First-principles data

crystal	space group	theory	result	measured
lutetium manganite	Pnma	r2SCAN+U	largest atomic moment 3.34 μB; magnetisation 0.85 T	ordered moment 3.37 μB (for Mn, 8 K, neutron powder diffraction)
potassium pentavanadate	P31m	r2SCAN+rVV10	bulk modulus 49 GPa	-
LiYb₂Pb	Fm-3m	r2SCAN	density 8.57 g/cm³; energy above competing phases 35 meV/atom; cohesive energy 2.56 eV/atom; states at Fermi level 0.84 per eV per atom	-
Fe₆NiSn	R-3m	r2SCAN	largest atomic moment 3.02 μB; magnetisation 1.95 T; size of the spin polarisation at Fermi level 54 %; lead of parallel spins over the best other order 165 meV per magnetic atom	-
Sr2Mg(BO3)2	C2/m	PBE	volume 11.7 Å³ per atom	volume 11.35 Å³/atom (113 K, diffraction)
K₂LaBiTe₄	P2/m	HSE06+D3	formation energy -1.19 eV per atom	-
Sr₂LuSbO₆	P2₁/c	G₀W₀@r2SCAN (with r2SCAN's spin-orbit coupling added)	calculated least direct gap by G0W0 with spin-orbit coupling 6.18 eV; calculated excess of the least direct gap over the band gap by G0W0 with spin-orbit coupling 0.16 eV	-
Sc₂Ni₃Al₄Si₆	I4/mmm	PBE	volume 15.2 Å³ per atom	-
RbCo₂H₆	Fd-3m	r2SCAN	volume 8.5 Å³ per atom	-
Ca2ThMoO6	P21	r2SCAN+U	magnetic moment 0.20 μB per atom	-
KBaAs	P4/nmm	PBE	density 3.16 g/cm³; energy above competing phases 47 meV/atom; cohesive energy 2.63 eV/atom	-
ZrFeSiH	P4/mmm	r2SCAN	density 5.95 g/cm³; cohesive energy 4.92 eV/atom; states at Fermi level 0.255 per eV per atom	-
CoWF₆	C2	r2SCAN+U	density 5.83 g/cm³; energy above competing phases 11 meV/atom	-
Ni5Al2Si	I4/mmm	r2SCAN	density 7.03 g/cm³; energy above competing phases 78 meV/atom; cohesive energy 4.88 eV/atom; states at Fermi level 0.62 per eV per atom	-
LiCuTiBr₆	P1	HSEsol	calculated least direct gap 2.02 eV; density 4.40 g/cm³	-
Nb3O7	I-4m2	r2SCAN	volume 13.7 Å³ per atom	-
BaH₂BO₃(OH)	P2₁	r2SCAN+rVV10	bulk modulus 61 GPa	-
Na₃Co₂AlO₆	P-3m1	r2SCAN+U	formation energy -1.98 eV per atom	-
LuCu3BeS4	Pc	r2SCAN	magnetic moment 0.00 μB per atom	-
CsKIBr	Pmma	PBE	density 2.66 g/cm³; cohesive energy 2.67 eV/atom	-
PrNiGe₂	Cmcm	PBE	density 7.46 g/cm³; energy above competing phases -33 meV/atom; states at Fermi level 0.48 per eV per atom	-
Th₂Cu₂ZnGe	P-6m2	r2SCAN	bulk modulus 103 GPa	-
copper(I) azide	I4₁/amd	r2SCAN	volume 12.6 Å³ per atom	-
Cs₄HgBi₂	R-3m	a learned potential, Reuss's bound at 300 K, on a structure that the potential relaxed and DFT didn't	Reuss bulk modulus at 300 K by a learned potential 10.2 GPa	-
RbNi₂Zn₄Sb₂	I4/mmm	r2SCAN+rVV10	formation energy -0.21 eV per atom	-
CsCaBi	P4/nmm	r2SCAN+rVV10	shear modulus 8.3 GPa; Young's modulus 21.6 GPa	-
Lu₂CuRuO₆	P2₁/c	r2SCAN	formation energy -2.40 eV per atom	-
SrV2F6	C2/m	r2SCAN	magnetic moment 0.00 μB per atom	-
K₂LiTlCl₆	Fm-3m	HSE06	calculated band gap 2.96 eV	-
alpha-molybdenum diboride	P6/mmm	r2SCAN	formation energy -0.27 eV per atom	formation enthalpy -96.2 kJ/mol (hexagonal, 298 K)
MoSbO₄	I4₁md	r2SCAN+U	formation energy -1.82 eV per atom	-
MgFeRh₂	Fm-3m	r2SCAN	formation energy -0.40 eV per atom	-